Simulation summary

At the revPBE+D3 level, hcp Y in P63/mmc shows a m_spin(Y) of 0.00 μ_B.

In experiments on YFe3 (R-3m), the ordered moment is 1.77 μB (polycrystal, for Fe, 2 K, mean over Fe sites). According to vdW-DF3-opt2, rhombohedral YFe₃ in No. 166 has a m_spin(Y) of 0.24 μ_B and a m_spin(Fe) of 2.07 μ_B.

In experiments on YFe2 (Fd-3m), the ordered moment is 1.77 μB (cubic, for Fe, from net magnetization and neutron Y moment). At the vdW-DF3-opt2 level, C15 YFe₂ in No. 227 shows a m_spin(Y) of 0.28 μ_B and a m_spin(Fe) of 1.75 μ_B.

As measured, Y2Fe14B (P42/mnm) has an ordered moment of 2.25 μB (for Fe, 16k2 site, neutron diffraction). According to HSEsol, tetragonal Y₂Fe₁₄B in No. 136 has a m_spin(Y) of 0.48 μ_B, a m_spin(Fe) of 3.13 μ_B and a m_spin(B) of 0.31 μ_B.